We ran DFT (PBEsol) on Cu2 S2 Te1 Ti1 [Imm2] and found that its mean atomic volume is 20.4 Å³ per atom.
When rammelsbergite (NiAs2) [Pnnm] is calculated with DFT (PBEsol), the mean atomic volume is 16.1 Å³ per atom. When it is measured, the volume is 16.29 Å³/atom (diffraction).
We ran DFT (PBEsol) on a 2D sheet of tungsten molybdenum sulfide WMo2S6 (under an in-plane biaxial strain of +1.5%) and found that its ionization energy is 5.87 eV.
We ran WC on intermetallic LiZrPdGa [P-43m] (at the lattice parameters of LiZrPdAl) and found that its DOS within ~0.4 eV of EF is 0.296 states/eV per atom.
When Fe2CuPdTe8 [C2/m] is calculated with DFT (PBEsol), the DOS within ~0.4 eV of EF is 0.718 states/eV per atom, the spin polarization around the Fermi energy is -22.25 % and the largest single-site spin moment (m_max) is 0.543 μB.
We ran DFT (PBEsol) on intermetallic Ta8Nb2Pd [C2/m] and found that its mean atomic volume is 17.3 Å³ per atom.
When intermetallic UAu2 [P6/mmm] is calculated with DFT (PBEsol) (remark: not the ground state), the DOS within ~0.2 eV of EF is 1.660 states/eV per atom, the Fermi velocity averaged over the Fermi surface is 1.843 10⁵ m/s, the spin polarization around the Fermi energy is 72.41 % and the largest single-site spin moment (m_max) is 2.071 μB. When UAu2 (P6/mmm) is measured, the ordered moment is 1 μB (for U, 2 K, magnetometry and neutron diffraction).
When Br2 H2 Sn1 [C2/c] is calculated with DFT-LDA (remark: doubtful), the reciprocal of the direction-averaged inverse hole effective mass is 1.714 m_e.
When intermetallic CaMg [Pm-3m] is calculated with DFT (r2SCAN), the bulk modulus is 27 GPa.
We ran hybrid DFT (HSE06) on Hg1 Pb1 S1 Se1 [P2/m] and found that its calculated E_gap is 1.66 eV.
When Ge1 Hf1 O4 [Cmmm] is calculated with DFT-LDA, the conduction-band effective mass is 0.35 m_e.
When the titanium zirconium oxide TiZrO4 [C2/m] (+3% uniaxial deformation along [001]) is calculated with v2-sregTM, the calculated E_gap is 3.29 eV. As measured, unstrained TiZrO4 (alloy, Pbcn) has a band gap of 3.65 eV (diffuse reflectance at room temperature).